First-principles data

Compound & Space group & Functional & K_0 [GPa] & measured \\
\hline
nickel chromite & Imma, No. 74 & r²SCAN+U & 192 & NiCr2O4 (I41/amd): bulk modulus = 183 GPa (powder, 300 K, synchrotron XRD in helium-loaded diamond-anvil cell) \\
Cu1 Rh2 Te4 & Fd-3m, No. 227 & r²SCAN+rVV10 & 87 & - \\
N5 Ta1 Zr4 & I4/mmm, No. 139 & r2SCAN & 277 & - \\
W3Ni4Pt2 & P21/m & r2SCAN & 287 & - \\
Hf1 Te6 & C2/m, No. 12 & r²SCAN+D4 & 21 & - \\
CsLaTe2 & C2/m & r²SCAN+rVV10 & 27 & - \\
Al2 Ba1 Zn3 & Cmcm, No. 63 & r2SCAN & 57 & - \\
ordered CaGa1.75Al0.25O4 & P21, No. 4 & r2SCAN & 91 & - \\
Al1 As1 S1 Zn1 & Pmn21, No. 31 & r2SCAN & 74 & - \\
CsSc8Ge4N3 & P4/mmm & r2SCAN & 54 & - \\
Mg2TeS & Pnma & r2SCAN & 42 & - \\
Cu3 Sb4 Y3 & I-43d, No. 220 & r²SCAN+rVV10 & 86 & - \\
ordered Sr0.5Ca2.5CdO4 & Cmmm, No. 65 & r2SCAN & 119 & - \\
BeAl2SnN4 & I-42m & r2SCAN & 187 & - \\
As4 Hf1 O20 Sc4 Si1 & I41/a, No. 88 & r2SCAN & 173 & - \\
Al1 Cu2 S3 & Cc, No. 9 & r2SCAN & 87 & - \\
C3 Hf2 Nb1 & P63/mmc, No. 194 & r2SCAN & 260 & - \\
Ba6 O7 Sr1 & R-3, No. 148 & r2SCAN & 77 & - \\
K2 O3 Sn2 & I213, No. 199 & r²SCAN+rVV10 & 30 & - \\
Hg1 In4 Te3 & P2/c, No. 13 & r²SCAN+rVV10 & 40 & - \\
Ca1 Hf2 N2 & R-3m, No. 166 & r2SCAN & 153 & - \\
Cs3 F5 Sn1 & Ibam, No. 72 & r2SCAN & 13 & - \\
Cs1 Ir12 Sc4 Sn2 Zn2 & I4/mmm, No. 139 & r2SCAN & 90 & - \\
C7 Ti3 W4 & R-3m, No. 166 & r2SCAN & 342 & - \\